First-principles data

## Ta5Sb4 (I4/m), (210) surface
DFT (r2SCAN) results
remark: perhaps lowered by a distortion
surface energy: 0.98 J/m²

## Cu4CdSn (P63mc)
DFT (r2SCAN) results
density: 9.18 g/cm³
energy above competing phases: 43 meV/atom
cohesive energy: 3.28 eV/atom
states at Fermi level: 0.23 per eV per atom

## aluminum monosulfide (AlS) (C2/m, no. 12)
DFT (r2SCAN) results
shear modulus: 10 GPa
Young's modulus: 26 GPa

## La-123 (Ba2LaCu3O7) (Pmmm, no. 47)
r²SCAN, from the optical spectrum results
plasma energy of the free electrons: 2.06 eV

## Mg3Ta3W2Au4 (P4/mmm)
DFT (r2SCAN) results
formation energy: -0.33 eV per atom

## Cs2Cu3SnF12 (P21/c, no. 14)
DFT (r2SCAN) results
density: 4.52 g/cm³
energy above competing phases: -2 meV/atom
cohesive energy: 3.92 eV/atom

## TlNpO4 (P21/c, no. 14), temperature: 300
Boltzmann equation in PET-OMat, on a structure that the potential relaxed and DFT didn't results
share of the lattice thermal conductivity that is tunnelling between modes at 300 K by the Boltzmann equation in a learned potential: 36.50 %
share of the heat-carrying phonons' scattering that is by four-phonon collisions at 300 K by the Boltzmann equation in a learned potential: 17.7 %
free path beyond which half of the heat is carried at 300 K by the Boltzmann equation in a learned potential: 1.2 nm
lattice thermal conductivity along a at 300 K by the Boltzmann equation in a learned potential: 0.21 W/(m K)
lattice thermal conductivity along b at 300 K by the Boltzmann equation in a learned potential: 1.11 W/(m K)
lattice thermal conductivity along c at 300 K by the Boltzmann equation in a learned potential: 1.08 W/(m K)

## PbHfO4 (P21212, no. 18)
hybrid DFT (HSE06) results
theoretical band gap: 2.91 eV

## TiTc2Sb (Fm-3m, no. 225), spin-orbit: if heavy
Ziman's formula (on r²SCAN's electron-phonon coupling, with PBEsol's spin-orbit correction) results
rise of the phonon-limited resistivity with temperature at 300 K in r2SCAN, with any correction for spin-orbit coupling: 0.376 % per K

## B-tantalum pentoxide, spin-unpolarized
r²SCAN+U results
theoretical least direct gap: 3.85 eV
experiment: Ta2O5 (Amm2): band gap = 4.0 eV (powder, diffuse reflectance)

## rocksalt lead selenide
r²SCAN with the gap of HSE06, with independent particles results
film's extinction coefficient k at 365 nm: 4.44
film's refractive index n at 365 nm: 2.93

## BeWO(PO4)2 (P2/c, no. 13)
DFT (r2SCAN) results
density: 4.40 g/cm³
energy above competing phases: 45 meV/atom
cohesive energy: 5.79 eV/atom